First-principles data

Crystal  Space group  System  Functional  Remark  Result  experiment
LiCu3Ge2O6  C2/m  temperature: 300  r²SCAN  -  max. principal κL (300 K, BTE, r2SCAN) 37.55 W m⁻¹ K⁻¹; isotopically pure average lattice thermal conductivity at 300 K (r2SCAN, BTE) 22.15 W m⁻¹ K⁻¹; proportion of heat-carrying phonon scattering due to four-phonon interactions in an r2SCAN BTE calculation at 300 K 13.0 %; mean free path above which phonons carry half of the heat at 300 K (Boltzmann transport, r²SCAN) 137.6 nm; κ_lat along the a axis at 300 K from the phonon Boltzmann equation in r2SCAN 13.69 W m⁻¹ K⁻¹; lattice thermal cond. κ_latt ∥ b (T = 300 K, r2SCAN, Boltzmann eq.) 13.55 W m⁻¹ K⁻¹  -
AuIn3Te5  No. 21  -  r²SCAN+rVV10  -  max. principal κL (300 K, BTE, r2SCAN) 0.43 W m⁻¹ K⁻¹  -
BiSbZn  No. 92  temperature: 300  r²SCAN  -  max. principal κL (300 K, BTE, r2SCAN) 4.05 W m⁻¹ K⁻¹; isotopically pure average lattice thermal conductivity at 300 K (r2SCAN, BTE) 3.76 W m⁻¹ K⁻¹; proportion of heat-carrying phonon scattering due to four-phonon interactions in an r2SCAN BTE calculation at 300 K 10.7 %; mean free path above which phonons carry half of the heat at 300 K (Boltzmann transport, r²SCAN) 221.3 nm; κ_lat along the a axis at 300 K from the phonon Boltzmann equation in r2SCAN 4.05 W m⁻¹ K⁻¹; lattice thermal cond. κ_latt ∥ b (T = 300 K, r2SCAN, Boltzmann eq.) 4.05 W m⁻¹ K⁻¹  -
VO(SO4)  P21/c  temperature: 300  r²SCAN  without scattering by spins  max. principal κL (300 K, BTE, r2SCAN) 9.38 W m⁻¹ K⁻¹; isotopically pure average lattice thermal conductivity at 300 K (r2SCAN, BTE) 7.15 W m⁻¹ K⁻¹; κ_lat along the a axis at 300 K from the phonon Boltzmann equation in r2SCAN 8.72 W m⁻¹ K⁻¹; lattice thermal cond. κ_latt ∥ b (T = 300 K, r2SCAN, Boltzmann eq.) 3.38 W m⁻¹ K⁻¹; r2SCAN BTE lattice thermal conductivity along c at 300 K 9.29 W m⁻¹ K⁻¹  -
β-FeP4  -  -  r²SCAN  -  max. principal κL (300 K, BTE, r2SCAN) 58.13 W m⁻¹ K⁻¹  -
B6CaN4O4  No. 15  temperature: 300  r²SCAN  -  max. principal κL (300 K, BTE, r2SCAN) 19.55 W m⁻¹ K⁻¹; isotopically pure average lattice thermal conductivity at 300 K (r2SCAN, BTE) 11.71 W m⁻¹ K⁻¹; proportion of heat-carrying phonon scattering due to four-phonon interactions in an r2SCAN BTE calculation at 300 K 13.3 %; mean free path above which phonons carry half of the heat at 300 K (Boltzmann transport, r²SCAN) 13.3 nm; κ_lat along the a axis at 300 K from the phonon Boltzmann equation in r2SCAN 6.82 W m⁻¹ K⁻¹; lattice thermal cond. κ_latt ∥ b (T = 300 K, r2SCAN, Boltzmann eq.) 19.55 W m⁻¹ K⁻¹  -
Ag2O2Pd  No. 71  temperature: 300  r²SCAN+rVV10  -  max. principal κL (300 K, BTE, r2SCAN) 8.78 W m⁻¹ K⁻¹; isotopically pure average lattice thermal conductivity at 300 K (r2SCAN, BTE) 4.75 W m⁻¹ K⁻¹; proportion of heat-carrying phonon scattering due to four-phonon interactions in an r2SCAN BTE calculation at 300 K 21.8 %; mean free path above which phonons carry half of the heat at 300 K (Boltzmann transport, r²SCAN) 6.0 nm; κ_lat along the a axis at 300 K from the phonon Boltzmann equation in r2SCAN 8.78 W m⁻¹ K⁻¹; lattice thermal cond. κ_latt ∥ b (T = 300 K, r2SCAN, Boltzmann eq.) 4.43 W m⁻¹ K⁻¹  -
AlCsS2  No. 15  temperature: 300  r²SCAN  -  max. principal κL (300 K, BTE, r2SCAN) 6.56 W m⁻¹ K⁻¹; isotopically pure average lattice thermal conductivity at 300 K (r2SCAN, BTE) 2.58 W m⁻¹ K⁻¹; proportion of heat-carrying phonon scattering due to four-phonon interactions in an r2SCAN BTE calculation at 300 K 19.0 %; mean free path above which phonons carry half of the heat at 300 K (Boltzmann transport, r²SCAN) 10.1 nm; κ_lat along the a axis at 300 K from the phonon Boltzmann equation in r2SCAN 1.43 W m⁻¹ K⁻¹; lattice thermal cond. κ_latt ∥ b (T = 300 K, r2SCAN, Boltzmann eq.) 0.50 W m⁻¹ K⁻¹  -
MgZn3Sb4  Pc  temperature: 300  r²SCAN+rVV10  -  max. principal κL (300 K, BTE, r2SCAN) 1.73 W m⁻¹ K⁻¹; isotopically pure average lattice thermal conductivity at 300 K (r2SCAN, BTE) 1.61 W m⁻¹ K⁻¹; proportion of heat-carrying phonon scattering due to four-phonon interactions in an r2SCAN BTE calculation at 300 K 9.1 %; mean free path above which phonons carry half of the heat at 300 K (Boltzmann transport, r²SCAN) 69.2 nm; κ_lat along the a axis at 300 K from the phonon Boltzmann equation in r2SCAN 1.57 W m⁻¹ K⁻¹; lattice thermal cond. κ_latt ∥ b (T = 300 K, r2SCAN, Boltzmann eq.) 1.52 W m⁻¹ K⁻¹  -
Cu2SSiTe3Zn  No. 8  -  r²SCAN  -  max. principal κL (300 K, BTE, r2SCAN) 6.51 W m⁻¹ K⁻¹  -
Cu2SiTe3  Cc  -  r²SCAN+rVV10  -  max. principal κL (300 K, BTE, r2SCAN) 7.26 W m⁻¹ K⁻¹  -
AlAs2IRb2Zn  No. 119  temperature: 300  r²SCAN  -  max. principal κL (300 K, BTE, r2SCAN) 1.96 W m⁻¹ K⁻¹; isotopically pure average lattice thermal conductivity at 300 K (r2SCAN, BTE) 1.52 W m⁻¹ K⁻¹; proportion of heat-carrying phonon scattering due to four-phonon interactions in an r2SCAN BTE calculation at 300 K 22.2 %; mean free path above which phonons carry half of the heat at 300 K (Boltzmann transport, r²SCAN) 7.4 nm; κ_lat along the a axis at 300 K from the phonon Boltzmann equation in r2SCAN 1.96 W m⁻¹ K⁻¹; lattice thermal cond. κ_latt ∥ b (T = 300 K, r2SCAN, Boltzmann eq.) 1.96 W m⁻¹ K⁻¹  -
CsGa5Te8  No. 119  temperature: 300  r²SCAN+rVV10  -  max. principal κL (300 K, BTE, r2SCAN) 1.76 W m⁻¹ K⁻¹; isotopically pure average lattice thermal conductivity at 300 K (r2SCAN, BTE) 1.44 W m⁻¹ K⁻¹; proportion of heat-carrying phonon scattering due to four-phonon interactions in an r2SCAN BTE calculation at 300 K 17.4 %; mean free path above which phonons carry half of the heat at 300 K (Boltzmann transport, r²SCAN) 27.3 nm; κ_lat along the a axis at 300 K from the phonon Boltzmann equation in r2SCAN 1.25 W m⁻¹ K⁻¹; lattice thermal cond. κ_latt ∥ b (T = 300 K, r2SCAN, Boltzmann eq.) 1.25 W m⁻¹ K⁻¹  -
InSb-I  -  temperature: 300  r²SCAN+rVV10  -  max. principal κL (300 K, BTE, r2SCAN) 15.72 W m⁻¹ K⁻¹; isotopically pure average lattice thermal conductivity at 300 K (r2SCAN, BTE) 15.84 W m⁻¹ K⁻¹; relative weight of four-phonon processes in the scattering of heat-conducting phonons at 300 K from r2SCAN with van der Waals interactions 24 %; mean free path above which phonons carry half of the heat at 300 K (Boltzmann transport, r²SCAN) 341.1 nm; κ_lat along the a axis at 300 K from the phonon Boltzmann equation in r2SCAN 15.72 W m⁻¹ K⁻¹; lattice thermal cond. κ_latt ∥ b (T = 300 K, r2SCAN, Boltzmann eq.) 15.72 W m⁻¹ K⁻¹  thermal conductivity = 16.5 W/(m K) (300 K)
O9P3Sc  No. 9  -  r²SCAN  -  max. principal κL (300 K, BTE, r2SCAN) 1.78 W m⁻¹ K⁻¹  -
Ag2MgSiTe4  Pc  -  r²SCAN  -  max. principal κL (300 K, BTE, r2SCAN) 0.88 W m⁻¹ K⁻¹  -